First-principles data

Fe3Co2 in R-3m by EAM (force field) → mean atomic volume 11.4 Å³ per atom
CoNiSi4 in Pmmn, (100) surface, 7.6 Å film by r2SCAN meta-GGA (remark: doubtful: it includes the strain energy of another functional's geometry) → surface formation energy 1.75 J/m^2
MgO₂Zn in P3m1, #156, neutral Mg vacancy defect (site 1 of 3), 36 atoms/cell by DFT (PBEsol) (remark: doubtful: the moment doesn't fit the electron count, so bands are partly filled on this k-mesh) → total spin moment per cell 1.745 Bohr magnetons, maximum local spin moment 0.370 Bohr magnetons
Br₂Cl₃K₅ in Immm, #71, (100) surface plane, 4.5 Å thick film by DFT (PBEsol) → surface formation energy 0.23 J/m^2
BiGaIIn in P6₃mc, #186, (101̄0) surface plane, 8.8 Å thick film by PBE+D3 (remark: doubtful) → electronic density of states near the Fermi level (within about 0.2 eV) 0.092 states/eV per atom
α-quartz silicon dioxide in P3₂21, #154 by PET-OMAD-S (machine-learned potential) → mean atomic volume 12.9 Å³ per atom; vs experiment: volume = 12.57 Å³/atom (diffraction)
Al₂Ga₂GeO₈ in C2/m, #12, (001) surface plane, 15.2 Å thick film by DFT-LDA (remark: doubtful: it includes the strain energy of another functional's geometry) → surface formation energy 2.01 J/m^2
BiCl₄Li in C2/m, #12, freestanding sheet, 3 layers thick by PBE+D3(BJ) → calculated electronic band gap 2.86 eV